Calculated properties

According to HSE06+D3, TeO2 (C2/c) (+1.5% shear strain between [100] and [010]) has a computed band gap E<sub>g</sub> of 3.84 eV. In experiments on unstrained TeO2 (P43212), the band gap is 3.69 eV (powder, 295 K, diffuse reflectance).
At the PBEsol level, Cs<sub>3</sub>SeO<sub>4</sub>F (No. 140) shows an average electron effective mass of 0.53 m_e.